First-principles data

Calculations on Nb2 O5 in C2/m (uniaxial strain ε = +1% along [001]) with PET-MAD-S 1.6 (machine-learned potential) yield an average volume per atom of 17.5 Å³/atom. Experiment gives unstrained Nb2 O5 (C2/m) a volume of 14.64 Å³/atom (diffraction).